Task: estimate the PET-OMAD-S (machine-learned potential) result for TiNbVBi [I4/mmm] (+1% biaxial strain in the (100) plane).
Answer: volume 18.0 Å³ per atom

Task: estimate the DFT (PBEsol) result for orthorhombic gadolinium scandate.
Answer: volume 12.3 Å³ per atom
Experiment gives it a volume of 12.47 Å³/atom (diffraction).

Q: What does DFT (PBEsol) give for Co₂SrAs₂ [I4/mmm, no. 139]?
A: The softest optical mode frequency at q = 0 (negative if unstable) is 117.7 cm⁻¹.

Task: estimate the DFT (LDA) result for BeO [P42/mnm] (+3% uniaxial strain along [100]) (remark: without LO-TO splitting).
Answer: highest-frequency Γ mode without LO–TO splitting 982 cm⁻¹
As measured, unstrained BeO (bromellite, P63mc) has a highest zone-centre phonon of 1097 cm⁻¹ (Raman).

Task: estimate the DFT (r2SCAN) result for Li₂AgPS₄ [I-42m, no. 121] (shear strain of +2.25% between the [100] and [001] directions).
Answer: softest optical mode frequency at q = 0 (negative if unstable) 52.42 cm⁻¹

Q: What does r2SCAN+D3(BJ) give for α-tin monoxide [P4/nmm, no. 129] (uniaxially strained by -2% along [110])?
A: The volume is 17.0 Å³ per atom.
When unstrained SnO (P4/nmm) is measured, the volume is 17.48 Å³/atom (diffraction).

Q: What does DFT (PBEsol) give for lead titanate [R3m, no. 160]?
A: The volume is 12.3 Å³ per atom.
When PbTiO3 (P4mm) is measured, the volume is 12.66 Å³/atom (90 K, diffraction).

Task: estimate the DFT (PBEsol) result for NiRh₂ScB [P4/mmm, no. 123] ((110) plane strained biaxially by -3%).
Answer: volume 12.4 Å³ per atom

Q: What does HISS give for HgCd₄STe₄ [R3m, no. 160]?
A: The calculated bandgap is 1.05 eV.

Task: estimate the DFT (r2SCAN) result for Ti2ZrC [C2/m].
Answer: volume 15.7 Å³ per atom

Task: estimate the DFT (PBEsol) result for ordered Ba₀.₂₅Sr₀.₇₅Te [Cmmm, no. 65].
Answer: softest optical mode frequency at q = 0 (negative if unstable) 44.99 cm⁻¹

Q: What does DFT (PBEsol) give for InTl₂Sc₃S₆ [C2/m, no. 12] (remark: without LO-TO splitting)?
A: The highest-frequency Γ mode without LO–TO splitting is 312 cm⁻¹.